Computed values

r²SCAN predicts that Na3Os5Pb2 [P-3m1, trigonal] has a density of 11.13 g/cm³, an energy above competing phases of 92 meV/atom, a cohesive energy of 4.98 eV/atom and a states at Fermi level of 0.53 per eV per atom.
In experiments on ZnSnSb2 (phase not stated), the density is 5.67 g/cm³ (298 K, X-ray). r2SCAN+rVV10 predicts that ZnSnSb2 [P3m1] has a density of 5.72 g/cm³, an energy above competing phases of 45 meV/atom, a cohesive energy of 2.72 eV/atom and a states at Fermi level of 0.10 per eV per atom.
r²SCAN predicts that Cr3Mo3N5 [Cm, monoclinic] has a net moment of 0.00 μB/atom.
r²SCAN gives Co3Fe (114) [Immm, orthorhombic] a work function of 4.88 eV.
r²SCAN gives Al2CoCr [P4/mmm, tetragonal] a bulk modulus of 127 GPa.
r2SCAN+rVV10 gives Au4ClP [P-1, triclinic] a density of 11.89 g/cm³, an energy above competing phases of 49 meV/atom, a cohesive energy of 3.52 eV/atom and a states at Fermi level of 0.22 per eV per atom.
r²SCAN gives Cr4CuS8V [R3m, rhombohedral] a largest atomic moment of 3.04 μB, a magnetisation of 0.66 T, a size of the spin polarisation at Fermi level of 100 % and a lead of parallel spins over the best other order of 29.6 meV per magnetic atom.
r²SCAN predicts that LiMnSe2 [I41/amd, tetragonal] has an energy of formation of -1.02 eV/atom.
r2SCAN+rVV10 predicts that LaRhSe [P213, cubic] has a density of 7.82 g/cm³, an energy above competing phases of 315 meV/atom and a cohesive energy of 5.49 eV/atom.
r²SCAN gives GeMn [P4/mmm, tetragonal] a density of 6.92 g/cm³, an energy above competing phases of 126 meV/atom, a cohesive energy of 3.58 eV/atom and a states at Fermi level of 0.55 per eV per atom.
r²SCAN predicts that Ge2MoN4 [P21/m, monoclinic] has a net moment of 0.00 μB/atom.
r2SCAN+U gives MnFeF6 [C2/c] a calculated band gap of 1.07 eV.
r2SCAN+rVV10 gives O7Si2Te [R-3, rhombohedral] (no spin) a calculated least direct gap of 4.56 eV.
r2SCAN+rVV10 predicts that NbMn2 [I4/mmm] (no spin) has a density of 8.64 g/cm³, a cohesive energy of 4.29 eV/atom and a states at Fermi level of 0.867 per eV per atom.
Experimentally, LaCoO3 (R-3c) has a band gap of 0.3 eV (at an unstated temperature, by optical conductivity). HSE gives LaCoO3 [C2/c] a calculated band gap of 2.39 eV.
r2SCAN+U predicts that CdFe2HfO6 [Pbcm] has a volume of 12.0 Å³/atom.
r²SCAN gives N4SiZn4 [P21/m, monoclinic] an energy of formation of -0.42 eV/atom.
r²SCAN predicts that Au6Ti [I4/mmm, tetragonal] has a density of 15.60 g/cm³, an energy above competing phases of 241 meV/atom, a cohesive energy of 3.58 eV/atom and a states at Fermi level of 0.40 per eV per atom.
r²SCAN predicts that CeMnNi4 [F-43m] has a bulk modulus of 146 GPa.
r²SCAN predicts that CoFeNb2 [Cm, monoclinic] has a density of 8.61 g/cm³, an energy above competing phases of 56 meV/atom, a cohesive energy of 5.62 eV/atom and a states at Fermi level of 0.84 per eV per atom.
r²SCAN predicts that Na3LiFe4O12 [R-3] has a bulk modulus of 99 GPa.
r²SCAN gives O6SiZr2 [P21/c, monoclinic] a calculated least direct gap of 4.59 eV.
r²SCAN predicts that NNi6Y3 [Pmn21, orthorhombic] (remark: the magnetic order is undecided) has a net moment of 0.00 μB/atom.
r²SCAN predicts that the (110) surface of MnFe2 [I4/mmm] has a work function of 4.57 eV.